## dhcp Al (space group P63/mmc)
r2SCAN meta-GGA results
volume per atom: 15.9 Å³/atom
experimental value: Al (Fm-3m): volume = 16.60 Å³/atom (diffraction)

## ordered CdSe0.5Te0.5 (space group R-3m)
DFT (PBEsol) results
volume per atom: 24.7 Å³/atom